With hybrid DFT (HSE06), we obtain for orthorhombic Pb$_2$MgWO$_6$ (lead magnesium tungstate) (Pmn2$_1$) a calculated smallest valence-to-conduction band separation at the same k-point of 3.48 eV. Calculations on monoclinic Ag$_2$TeBr$_6$ (C2/m) with r2SCAN+rVV10, averaged at 300 K yield an avg. m$_h$* of 2.18 m_e. With DFT (r2SCAN), we obtain for Li3As (P63/mmc) a r2SCAN starting-point direct band gap of 2.43 eV. With r2SCAN+rVV10, we obtain for delafossite silver ferrite (R$\bar{3}$m) an effective mass of electrons of 1.49 m_e. With DFT (PBEsol), we obtain for B2 LuZn an electron-phonon-coupling-weighted log-average phonon energy of 12.1 meV, a clean-limit London penetration depth of 49 nm, a clean-limit coherence length of 1021 nm and a λ × mean-squared phonon energy of 84 meV². With r2SCAN+rVV10, we obtain for cubic Tl$_2$HfBr$_6$ (thallium hafnium bromide) (Fm$\bar{3}$m) a maximum eigenvalue of the hole effective-mass tensor of 1.29 m_e, an energy separation between the highest and second-highest valence bands at the VBM k-point of 0.49 eV, a smallest vertical gap to the next band up among states near the conduction band edge of 0.00 eV, a minimum energy spacing between the highest and second-highest valence bands near the band edge of 0.00 eV, a heavier-carrier mean m* of 1.61 m_e and an average effective mass m* of the heavier charge carrier relative to that of the lighter one of 1.25. With hybrid DFT (HSE06), we obtain for TmOCl (R-3m) (remark: 4f levels left out) a calculated smallest valence-to-conduction band separation at the same k-point of 6.47 eV. With hybrid DFT (HSE06), we obtain for M'-YTaO4 (P2/c) an ε$_s$ of 16.2. Calculations on tetragonal KNaAl$_2$Te$_4$ (P4/mcc) with r2SCAN+rVV10 yield a V/N of 30.1 Å³/atom. With r2SCAN+rVV10, we obtain for Sn2P2BrCl (P21) a ΔE$_f$ of -0.48 eV/atom. With hybrid DFT (HSE06), we obtain for zincblende boron phosphide a V/N of 11.6 Å³/atom. In the lab, it shows a volume of 11.77 Å³/atom (diffraction). With DFT (r2SCAN), we obtain for BaGa2PH2 (C2/m) a net magnetic moment μ of 0.00 μ_B/atom. With DFT (r2SCAN), we obtain for hexagonal Li$_2$MgPt$_4$Zn (P$\bar{6}$m2) a ρ of 12.62 g/cm³, an E$_{hull}$ (compound itself excluded from the hull) of 175 meV/atom, an atomisation energy per atom of 4.17 eV/atom and a DOS at the Fermi level of 0.45 per eV per atom. With linear response in PBEsol, we obtain for cubic RuZn$_3$ (Pm$\bar{3}$m) an electron-phonon coupling constant λ of 0.38. With DFT (r2SCAN), we obtain for hexagonal LiSr(CO$_3$)F (P$\bar{6}$) a clamped-ion dielectric permittivity ε(∞) of 2.51, a lowest zone-center optical phonon frequency of 114 cm^-1, a highest Γ-point phonon frequency including LO–TO splitting of 1567 cm^-1 and a mean wavenumber of the polar vibrational modes of 136 cm^-1. With DFT (r2SCAN), we obtain for La2TiO3S2 (Cm) a calculated smallest valence-to-conduction band separation at the same k-point of 2.52 eV. With the Bethe-Salpeter equation (on r2SCAN's bands), we obtain for orthorhombic SiH$_2$ (Pnma) a BSE binding energy of the lowest singlet exciton of 0.753 eV, an E(first bright exciton) − E(S$_1$) of 7 meV, a total oscillator strength of the lowest bright exciton of 10.48 per nm³, an oscillator strength of the first bright exciton along its strongest polarization direction of 31.4 per nm³ and an energy of the lowest singlet exciton relative to the lowest triplet of 295.8 meV. With DFT (r2SCAN), we obtain for skutterudite Fe4CeAs12 a maximum magnetic moment on an individual atom of 0.69 μB, a spontaneous magnetization of 0.00 T and a magnitude of the spin polarization at the Fermi level of 100 %. With hybrid DFT (HSE06), we obtain for hexagonal MgO$_2$ (magnesium peroxide) (P6$_3$/mmc) a V/N of 9.9 Å³/atom. With hybrid DFT (HSE06), we obtain for trigonal CaSn$_2$As$_2$ (P$\bar{3}$m1) a ρ of 5.10 g/cm³ and an E$_{hull}$ (compound itself excluded from the hull) of 28 meV/atom. Calculations on orthorhombic Y$_2$Ir (Pbcm) with DFT (r2SCAN) yield a ρ of 7.95 g/cm³, an E$_{hull}$ (compound itself excluded from the hull) of 44 meV/atom, an atomisation energy per atom of 5.84 eV/atom and a DOS at the Fermi level of 0.94 per eV per atom. Calculations on CaOs$_4$Sb$_{12}$ skutterudite (element: Ca) with PBEsol, harmonic yield a lowest Γ-point optical phonon frequency (PBEsol, negative if imaginary) of 28 cm^-1, an ω$_{max}$(Γ) (PBEsol, no NAC) of 205 cm^-1, a minimum phonon wavenumber over wave vectors that double the unit cell (DFT-PBEsol, negative when imaginary) of 27 cm^-1, a most negative imaginary-mode wavenumber calculated with the PBEsol functional (0 if none) of 0 cm^-1, a maximum phonon frequency (PBEsol) of 216 cm^-1 and a PBEsol mean phonon frequency ⟨ω⟩ of 128 cm^-1. With DFT (r2SCAN), we obtain for tetragonal Li$_3$CoN$_2$ (P$\bar{4}$m2) a V/N of 8.8 Å³/atom. Calculations on trigonal Bi$_2$TeS$_2$ (P3m1) with DFT (r2SCAN) yield a V/N of 30.3 Å³/atom. With r2SCAN+rVV10, we obtain for Pt2SrKP2 (P-3m1) a net magnetic moment μ of 0.00 μ_B/atom. With hybrid DFT (HSE06), we obtain for monoclinic Mg$_7$H$_{12}$F$_2$ (C2/m) a calculated energy band gap of 5.84 eV. Calculations on cubic Cs$_2$RbSbO$_3$ (P2$_1$3) with DFT (r2SCAN) yield a calculated smallest valence-to-conduction band separation at the same k-point of 3.63 eV. Calculations on matlockite-type bismuth oxide iodide with derived from a calculation of effective masses (r2SCAN on HSE06+D3's structure, without spin-orbit coupling) yield an avg. in-plane m$_h$* from r2SCAN of 0.60 m_e. Calculations on Y2BiSc3O9 (P63cm) with DFT (r2SCAN) yield a ΔE$_f$ of -3.38 eV/atom. Calculations on hexagonal Na$_2$Ra (P6$_3$/mmc) with DFT (r2SCAN) yield a ρ of 3.02 g/cm³, an E$_{hull}$ (compound itself excluded from the hull) of -8 meV/atom, an atomisation energy per atom of 1.22 eV/atom and a DOS at the Fermi level of 0.65 per eV per atom. Calculations on RbMo2SbO8 (P2/c) with r2SCAN+rVV10 yield a V/N of 15.8 Å³/atom. With DFT (r2SCAN), we obtain for rhombohedral PtCu$_2$Be$_3$ (R3m) a V/N of 10.2 Å³/atom.